Calculated properties

carbon oxysulfide [R3m] (at a pressure of 1 GPa) was studied in HSE06+D3, where its calculated band gap equals 5.95 eV. PtPdMo [Cmmm] was studied in EAM (force field), where its shear modulus (Hill average) equals 35.40 GPa, its Young's modulus (Hill average) equals 99.56 GPa, its Poisson's ratio (Hill average) equals 0.406, its longitudinal speed of sound in a polycrystal equals 3.959 km/s, its transverse speed of sound in a polycrystal equals 1.574 km/s and its elastic Debye temperature equals 213.4 K. Ba3SeO6 [R-3] was studied in r2SCAN, where its formation energy equals -2.28 eV per atom. Within r2SCAN, BaAgPb6 [P4/mmm] (on the lattice of BaAgIn6) is found to have a mean distance to the nearest neighbour of 2.989 Å and a mean distance from the Pb site to its 5 nearest neighbours of 2.942 Å. Within LDA, YRu2NiGa4 [R-3m] (remark: doubtful: it includes the strain energy of another functional's geometry) is found to have a formation energy of -0.42 eV per atom. Within BEEF-vdW, NiAgF4 [P2_1/c] (parallel magnetic moments) is found to have a magnetic moment of 0.18 μB per atom. Within MACE-MPA-0 (machine-learned potential), ZnLi3Sc4 [P4/mmm] is found to have a lowest optical phonon at the zone centre (negative if imaginary) of 68.30 cm⁻¹. NiSrBr6 [R-3] was studied in r2SCAN (remark: doubtful: two programs disagree under PBEsol), where its Poisson's ratio (Hill average) equals 0.375, its longitudinal speed of sound in a polycrystal equals 2.840 km/s, its transverse speed of sound in a polycrystal equals 1.269 km/s and its elastic Debye temperature equals 138.4 K. PbZnSe2 [C2/m] was studied in r2SCAN, where its mean distance from the Zn site to its 6 nearest neighbours equals 2.804 Å. AgCu7 [R-3m] was studied in mBEEF, where its density of states within about 0.2 eV of the Fermi level equals 0.283 states/eV per atom. As measured, BaRh2As2 (I4/mmm) has a = 4.056, c = 12.797 Å (tetragonal ThCr2Si2 type, 293 K, single crystal X-ray diffraction). Within r2SCAN, ThCr2Si2-type BaRh2As2 [I4/mmm] is found to have a lattice constant a of 4.053 Å, a lattice constant c of 13.03 Å, a density of 7.646 g/cm³, a mean distance to the nearest neighbour of 2.644 Å, a shortest distance from As to its first shell of neighbours of 2.447 Å and a longest distance from As to its first shell of neighbours of 2.447 Å. AlO [Imm2] was studied in HSE12s (remark: doubtful), where its electron effective mass equals 0.67 electron masses. In experiments on PbCa3H2 (Cmcm), the volume is 22.45 Å³/atom (296 K, diffraction). Within PBEsol, PbCa3H2 [Cmcm] is found to have a volume of 21.6 Å³ per atom. Al2Se3S2 [Cm] (+1% uniaxial strain along [010]) was studied in optB88-vdW, where its electron effective mass equals 0.62 electron masses. Cu3Li [Pm-3m] was studied in rev-vdW-DF2, where its formation energy equals -0.04 eV per atom. Within r2SCAN, RhFeZr2 [Fm-3m] is found to have a volume of 17.2 Å³ per atom. Al7Ir [Fm-3m] was studied in SevenNet-0 (machine-learned potential), where its volume equals 15.4 Å³ per atom. Within SevenNet-l3i5 (machine-learned potential), NiZr6Se2 [P-62m] is found to have a lowest optical phonon at the zone centre (negative if imaginary) of 79.47 cm⁻¹. Au3Cu2 [P-3m1] (+2.4% uniaxial strain along [11-20]) was studied in r2SCAN, where its mean transverse strain equals -1.147 %. Experimentally, Hf3S5Se (alloy, P-3m1) has a band gap of 1.73 eV (300 K, optical absorption edge). Within rMS-RPBEl, Hf3S5Se [R3] is found to have a calculated smallest direct gap of 1.644 eV. Within r2SCAN, In4Cu2Co [R-3m] is found to have a magnetic moment of 0.23 μB per atom. LiTiIrSn [F-43m] was studied in r2SCAN (remark: without LO-TO splitting), where its highest zone-center phonon equals 404 cm⁻¹. Within r2SCAN, cubic perovskite silver tantalate is found to have an electron effective mass of 0.36 electron masses. As measured, unstrained Si (Ia-3) has a volume of 18.26 Å³/atom (diffraction). Within WC, Si [Ia-3] (+1.2% uniaxial strain along [001]) is found to have a volume of 18.2 Å³ per atom. Within HSE06, alamosite (lead metasilicate) is found to have a calculated band gap of 4.26 eV. Within r2SCAN, ThK4S4 [C2/m] (remark: doubtful) is found to have a hole mass (harmonic mean over directions) of 1.899 m_e. Within PBEsol+SOC, Pb3U [P4/mmm] is found to have a magnetic moment of 0.00 μB per atom. Within r2SCAN, RuW3Ta4 [Fmmm] is found to have a density of states within about 0.4 eV of the Fermi level of 0.462 states/eV per atom and an energy relative to the Pmmm order of 0.536 meV/atom. vanadium ditelluride [P6_3mc] was studied in rev-vdW-DF2, where its density of states within about 0.2 eV of the Fermi level equals 0.664 states/eV per atom, its spin polarisation near the Fermi level equals -1.25 % and its largest spin moment on one atom equals 0.782 μB. Fe7Co3PdNi3 [P4mm] was studied in r2SCAN (remark: doubtful: it relaxed to a cell whose proportions differ from the given one's by over 8%), where its formation energy equals -0.10 eV per atom. Within rVV10, C2N4O4S3 [C2/c] (at a pressure of 4.5 GPa) is found to have a hole mass (harmonic mean over directions) of 2.081 m_e. In2ZrCl6 [P-31m] (at 4.5 GPa) was studied in HSE06, where its calculated band gap equals 1.96 eV.